Computed values

[DD-r²SCANH] Al3PO7 (space group R3m), neutral missing oxygen atom (3-fold site), 33 atoms per supercell: calculated widest gap near the Fermi level = 6.715 eV, calculated gap between filled and empty levels = 6.715 eV
[HSE06] PbFCl-type CaHCl (space group P4/nmm), Br substituting for Cl, 1 in 16: calculated widest gap near the Fermi level = 5.071 eV, calculated gap between filled and empty levels = 5.071 eV
[HSEsol] AgZn2GaSe4 (space group Pm), gallium-site indium, 1 of 4 replaced: calculated widest gap near the Fermi level = 0.500 eV, calculated gap between filled and empty levels = 0.500 eV
[HSE06] KGaPH (space group P3m1), phosphorus-site nitrogen, 1 of 9 replaced: calculated widest gap near the Fermi level = 2.145 eV, calculated gap between filled and empty levels = 2.145 eV
[HSE06] rutile germanium(IV) oxide, germanium-site tantalum, 1 of 8 replaced: calculated widest gap near the Fermi level = 3.006 eV, net spin moment of the cell = 1 μB; vs measured: undoped GeO2 (rutile, P42/mnm): band gap = 4.6 eV (single crystal, spectroscopic ellipsometry)
[HSE06] stannite Cu2CdSiTe4 (space group I-42m), B substituting for Cu, 1 in 8: calculated widest gap near the Fermi level = 0.852 eV, calculated gap between filled and empty levels = 0.000 eV
[HSE06] Sn2WMo2S10 (space group P1), neutral missing sulfur atom (site 3 of 6), 30 atoms per supercell: calculated widest gap near the Fermi level = 0.370 eV, calculated gap between filled and empty levels = 0.370 eV
[r²SCAN] HfV2WO10 (space group P4): calculated widest gap near the Fermi level = 1.324 eV, calculated gap between filled and empty levels = 1.324 eV